DFT results

- K2LiGaAs2 (space group Cmce), Pb dopant on a Ga site, 1 in 4: r2SCAN+rVV10 (remark: doubtful: the moment doesn't fit the electron count, so bands are partly filled on this k-mesh) net μ_spin per cell 0.875 μB, largest local magnetic moment (spin contribution) 0.101 μB
- Mn2AuS4 (space group Fd-3m), Ag dopant on an Au site, 1 in 4: PET-OMat-S (machine-learned potential) ΔE_sub -0.23 eV
- Pd2BiO4 (space group P-1), In dopant on a Bi site, 1 in 4: DFT-PBEsol DOS near EF (about ±0.4 eV) 0.226 states/eV per atom
- Ta2ReS5Se (space group Cm), neutral S-on-Se antisite defect, 36-atom cell: rVV10 DOS near EF (about ±0.4 eV) 0.429 states/eV per atom
- NiCu2Al(100) surface (space group I4/mmm), 5.3 Å film: DFT-PBEsol DOS near EF (about ±0.2 eV) 0.444 states/eV per atom
- Sn2NiF6, Pt dopant on a Ni site in a sheet, 1 in 4: LDA+U largest local magnetic moment (spin contribution) 1.733 μB
- Fe3Ni2(001) surface (space group Pmna), 11.3 Å film: BEEF-vdW (remark: doubtful: it includes the strain energy of another functional's geometry) surface energy 2.02 J m-2
- Fe2PdMn3Ni9 (space group Imm2): PET-OMat-S (machine-learned potential) formation energy per atom -0.04 eV atom⁻¹
- trirutile ZnTa2O6, Cd dopant on a Ta site, 1 in 8: HISS (remark: doubtful: the cell isn't fully relaxed) calculated maximum gap around the Fermi energy 3.178 eV, calculated energy separation between the highest filled and lowest empty states 0.000 eV, net μ_spin per cell 3 μB, largest local magnetic moment (spin contribution) 0.750 μB; vs experiment: undoped ZnTa2O6 (Pbcn): band gap 4.36 eV
- Co3Ag2Cu3 (space group Cm): MS0 DOS near EF (about ±0.4 eV) 0.445 states/eV per atom, spin polarization around the Fermi energy -35.10 %, largest local magnetic moment (spin contribution) 1.881 μB
- ScIn2Al3N6 (space group Cm): DFT-r2SCAN unit-cell edge length a 12.24 Å, b-axis length 3.292 Å, cell length c 7.754 Å
- Fe2Pd3Ni(100) surface (space group C2/m), 15.8 Å film: DFT-HSE06 (remark: doubtful: it includes the strain energy of another functional's geometry) surface energy 1.68 J m-2
- Pd13In3 (space group Amm2), Cd dopant on an In site (next to 1 In and 11 Pd), 1 in 6: BEEF-vdW (remark: doubtful: it includes the strain energy of another functional's geometry) ΔE_sub 0.66 eV
- Pd2In(001) surface (space group Pnma), 8.2 Å film: HSE12s calculated VBM–CBM gap 0.00 eV
- W5Mo7 (space group P2/m), Pb dopant on a Mo site (site 4 of 4), 1 in 14: r2SCAN+rVV10 DOS near EF (about ±0.4 eV) 0.515 states/eV per atom
- V2CoNi2Si4 (space group P3m1), (11-20) surface, 3.8 Å film: DFT-r2SCAN surface energy 1.71 J m-2
- Pd3AuCu2Sn8 (space group Pm): PET-MAD-S 1.6 (machine-learned potential) shear modulus (VRH average) 25.77 GPa, VRH Young's modulus 70.00 GPa, maximum zone-centre phonon frequency ω_max of the modelled cell 208.4 cm^-1, formation energy referenced to the R-3m phases of Pd2CuSn4 and Au2CuSn4 -2.901 meV per atom, Poisson's ratio (Hill) 0.358, longitudinal sound velocity vl (polycrystalline) 3.628 km s⁻¹
- Ta3MoVSe10 (space group R3m), neutral Mo-on-Se antisite defect (site 9 of 10), 45-atom cell, from the pure elements: rVV10 defect formation enthalpy ΔHf 3.66 eV
- BaMgAuAg (space group R3m), (11-20) surface, 9.5 Å film: DFT-r2SCAN electron work function 3.11 eV
- SrRh2O6(11-20) surface (space group P-31m), 7.8 Å film: r2SCAN+D3(BJ)-ATM DOS near EF (about ±0.2 eV) 0.224 states/eV per atom, spin polarization around the Fermi energy -91.06 %, largest local magnetic moment (spin contribution) 0.481 μB
- Mn2Co3Ni3 (space group P4mm), neutral N interstitial defect, 32-atom cell: DFT-r2SCAN DOS near EF (about ±0.4 eV) 0.711 states/eV per atom, spin polarization around the Fermi energy -42.92 %, net μ_spin per cell 55.9 μB, largest local magnetic moment (spin contribution) 3.574 μB
- HgGeSe(100) surface (space group P21/m), 11.8 Å film: DFT-HSE06 (remark: doubtful) electron work function 4.10 eV
- wolframite-type MgMoO4 (space group P2/c), Hf substituting for Mg, 1 in 4: r2SCAN+D3(BJ) calculated maximum gap around the Fermi energy 2.434 eV, calculated energy separation between the highest filled and lowest empty states 0.054 eV; vs experiment: MgMoO4 (C2/m): optical gap 4.97 eV (the energy at which the edge's Urbach tails converge, from 100 to 500 K, by optical absorption, on a single crystal)
- V4Mo4Cr(110) surface (space group I4/mmm), 19.2 Å film: DFT-r2SCAN DOS near EF (about ±0.2 eV) 0.718 states/eV per atom